DFT results

| compound | symmetry | method | remark | highest zone-center phonon frequency [cm-1] | measured |
|---|---|---|---|---|---|
| Ba₂NbN₃ | C2/c | r2SCAN meta-GGA | without LO-TO splitting | 896 | - |
| Sr₂FeRuO₆ | C2/m | r2SCAN+U | without LO-TO splitting | 769 | - |
| K₃NdSi₂O₇ | P6₃/mcm | r2SCAN meta-GGA | has imaginary modes; without LO-TO splitting | 1052 | - |
| paradamite (Zn₂(AsO₄)(OH)) | - | r2SCAN meta-GGA | without LO-TO splitting | 3601 | Zn2(AsO4)(OH) (Pnnm): highest zone-centre phonon = 3540 cm⁻¹ (powder, FTIR transmission) |